PW91 gives antifluorite magnesium silicide a mean atomic volume of 21.4 Å^3/atom. Measurements on it find a volume of 21.34 Å³/atom (diffraction).

PBE predicts that wurtzite cadmium selenide has a mean atomic volume of 29.6 Å^3/atom. Experimentally, CdSe (P63mc) has a volume of 28.05 Å³/atom (diffraction).

GFN1-xTB (tight binding) gives SnSi7 (P3m1) a mean atomic volume of 23.0 Å^3/atom.

SevenNet-l3i5 (machine-learned potential) gives α-Ti (P63/mmc) a mean atomic volume of 17.4 Å^3/atom. In the lab, it shows a volume of 17.66 Å³/atom (diffraction).